First-principles data

We ran vdW-DF2 on Ca$_{6}$As$_{3}$Br$_{2}$Cl (#157) and found that its cell volume per atom is 33 Å³/atom.

When TiNb$_{2}$TaC$_{4}$ (#10) (+0.8% biaxial strain in the (010) plane) is calculated with PET-MAD-S 1.6 (machine-learned potential), the cell volume per atom is 11 Å³/atom.

When Li$_{5}$AgCl$_{6}$ (#12) (-1% biaxial strain in the (010) plane) is calculated with DFT (LDA), the cell volume per atom is 16 Å³/atom.

When Cr3Si (Fm-3m) (+1% biaxial strain in the (110) plane) is calculated with DFT (PBEsol), the cell volume per atom is 11 Å³/atom. When unstrained Cr3Si (Pm-3n) is measured, the volume is 11.81 Å³/atom (diffraction).

When ZrNbN2 (P3m1) is calculated with PET-MAD-S 1.6 (machine-learned potential), the cell volume per atom is 12 Å³/atom.

We ran MACE-MPA-0 (machine-learned potential) on AgAu$_{5}$Sn$_{2}$ (#6) (remark: doubtful: it relaxed to a cell whose proportions differ from the given one's by over 8%) and found that its cell volume per atom is 20 Å³/atom.

We ran SevenNet-0 (machine-learned potential) on SnSi11 (Pmm2) and found that its cell volume per atom is 21 Å³/atom.

When CdS (P63mc) is calculated with DFT (PBEsol), the cell volume per atom is 25 Å³/atom. Measurements on CdS (F-43m) find a volume of 24.81 Å³/atom (diffraction).